Formula & Space group & System & observed & Functional & Heat of formation [eV atom⁻¹] \\
\hline
Sc$_4$BS$_3$ & Cmmm, orthorhombic & - & - & r2SCAN meta-GGA & -1.79 \\
KSCN & Pbcm & - & formation enthalpy -48.62 kcal/mol (298 K) & HSE06 hybrid DFT & -0.43 \\
ZrFe5Si3 & Pnma & - & - & r2SCAN meta-GGA & -0.39 \\
NaAu$_2$Zn$_3$ & P6/mmm, hexagonal & - & - & r2SCAN meta-GGA & -0.25 \\
Rh5HgGa4 & P4/mmm & - & - & r2SCAN meta-GGA & -0.61 \\
Sc2MgN & R-3m & no spin & - & r2SCAN meta-GGA & -1.08 \\
InSbSe & C2/m, monoclinic & - & - & r2SCAN+rVV10 & -0.41 \\
Fe$_2$Ni$_9$Cu & P4/mmm, tetragonal & - & - & r2SCAN meta-GGA & -0.07 \\
ZrSn$_2$O$_6$ & P$\bar{3}$1m, trigonal & - & - & HSE06 hybrid DFT & -2.22 \\
NdCu₉Sn₄ & I4/mcm, tetragonal & - & - & r2SCAN meta-GGA & -0.16 \\
rock-salt magnesia & - & - & formation enthalpy -601.6 kJ/mol, or -3.118 eV/atom (298 K, microcrystal) & PBE0 & -2.81 \\
Mn$_2$Pt$_5$Al & Cmmm, orthorhombic & - & - & r2SCAN meta-GGA & -0.77 \\
Sc$_3$Mn$_4$Ge$_4$ & Immm, orthorhombic & - & - & r2SCAN meta-GGA & -0.59 \\
LaSnSbO₆ & P312, trigonal & - & - & r2SCAN meta-GGA & -2.35 \\
ordered Hg$_{0.25}$Cd$_{0.75}$O & Pm$\bar{3}$m, cubic & - & - & HSEsol & -0.84 \\
LiCaN & P4$_2$/mmc, tetragonal & - & LiCaN (Pnma): formation enthalpy -217 kJ/mol (powder, high-temperature oxide melt drop solution calorimetry) & HSE06 hybrid DFT & -0.62 \\
CaNi$_2$Zn$_3$ & P6/mmm, hexagonal & - & - & r2SCAN+rVV10 & -0.30 \\
HfGeTe & P4/nmm, tetragonal & without spin polarization & - & r2SCAN+rVV10 & -0.78 \\
α-copper(II) metavanadate & - & - & - & r2SCAN+rVV10 & -2.16 \\
ErTaSi & P4/nmm, tetragonal & - & - & DFT (PBEsol) & -0.64 \\
Y₃AgN & Imma, orthorhombic & - & - & r2SCAN meta-GGA & -0.92 \\
yttrium orthoborate (YBO$_3$) & Pnma, orthorhombic & - & - & r2SCAN meta-GGA & -3.33 \\
Tb4InSe3 & I4/mmm & - & - & r2SCAN+rVV10 & -1.73 \\
CaZn(CO3)2 & R-3 & - & - & r2SCAN meta-GGA & -2.00 \\
Ti3CuGa2 & Cmmm & - & - & r2SCAN meta-GGA & -0.41 \\
spinel cadmium aluminum sulfide & - & - & - & r2SCAN meta-GGA & -1.14 \\
Pt$_4$Si & Cmmm, orthorhombic & - & - & r2SCAN meta-GGA & -0.47 \\
Sr2SnO4 & P42/ncm & - & - & HSE06 hybrid DFT & -2.44 \\
TaNb$_2$W$_2$ & Cmcm, orthorhombic & - & - & r2SCAN meta-GGA & -0.05 \\
Sc$_2$Se & Pnma, orthorhombic & - & - & r2SCAN meta-GGA & -1.14 \\
WC-type niobium mononitride & - & - & NbN (phase not stated): formation enthalpy -56.2 kcal/mol (298 K) & DFT (PBEsol) & -1.33 \\
Ba$_3$La$_3$Cu$_6$O$_{14}$ & Fmm2, orthorhombic & - & - & r2SCAN+rVV10 & -2.19 \\